Zn8LaCa3 (No. 143), neutral V_Ca center (next to 3 Ca, 1 La and 12 Zn), 36-atom supercell by vdW-DF2 → density of states within about 0.4 eV of the Fermi energy 0.539 states/eV per atom
beta-bismuth niobate by HSE06 → cell parameter a 5.531 Å, unit-cell edge length b 7.647 Å, unit cell dimension c 8.005 Å [measured: a = 7.61, b = 5.536, c = 7.919 Å (powder X-ray diffraction, on the paper's own axes)]
vysotskite (palladium sulfide) (No. 84), Mo_Pd center (site 3 of 3), 1 out of 16 by r²SCAN → substitutional energy 1.04 eV
RuFe2B3 (No. 155) by HSE06 → bulk modulus B_0 329 GPa
Fe2IrAl3 (P4/mmm), (101) surface, 11.0 Å film by r²SCAN (remark: doubtful) → magnetization M 0.36 μ_B/atom
ScAsO4 (scandium arsenate) (No. 63) by r²SCAN → G_VRH 51.20 GPa, Young's modulus (Voigt–Reuss–Hill average) 128.2 GPa, Poisson's ratio (Hill) 0.252, v_L (polycrystal) 6.239 km s⁻¹, transverse sound velocity v_t of the polycrystalline aggregate 3.593 km s⁻¹, θ_D from elastic constants 507.4 K
In3Rb2 (No. 139) by HSE06 → V/N 38.6 Å^3/atom
HfSc2Mg (No. 166), (11-20) facet, 11.1 Å slab by r2SCAN+SOC → density of states within about 0.2 eV of the Fermi energy 1.225 states/eV per atom